Simulation summary

crystal, symmetry, system, theory, remark, result, measured
intermetallic La3Al, Pm-3m, -, SevenNet-l3i5 (machine-learned potential), -, atomic volume 30.8 Å3/atom, -
Sn2STe, Pm, -0.75% biaxial strain in the (010) plane, PBEsol, -, lattice constant a 4.408 angstrom; b-axis lattice constant 4.251 angstrom; cell parameter along the c axis 6.158 angstrom; density ρ 5.743 g/cm³; mean nearest-neighbor separation 2.763 angstrom; minimum first-shell distance around S 2.629 angstrom, -
bennesherite (Ba2FeSi2O7), -, -, PBE+U, -, net magnetic moment μ 0.00 μB/atom, "saturation moment per atom 0.3217 μB (tetragonal melilite, single crystal, 0.6 K, pulsed-field magnetization)"
aluminium thiophosphate (AlPS4), I-4, -, optB88-vdW, doubtful, hole effective mass (harmonic mean over directions) 0.925 m_0, -
hcp magnesium metal, P63/mmc, under 8 GPa pressure, RPBE+D3, -, electronic DOS in a window of about ±0.2 eV centered on the Fermi energy 0.376 states/eV per atom, -
CaMg4Sc, P-6m2, -, LAK, -, electronic DOS in a window of about ±0.4 eV centered on the Fermi energy 0.760 states/eV per atom, -
α-quartz germanium oxide, -, (0001)-plane biaxial strain: -1.2%, PBE, -, calculated band gap Eg 3.14 eV, "unstrained GeO2 (hexagonal, quartz type, P3121): band gap 6.6 eV"
KBiO2 (potassium bismuth oxide), R-3m, -, r2SCAN, doubtful, hole effective mass (harmonic mean over directions) 2.057 m_0, -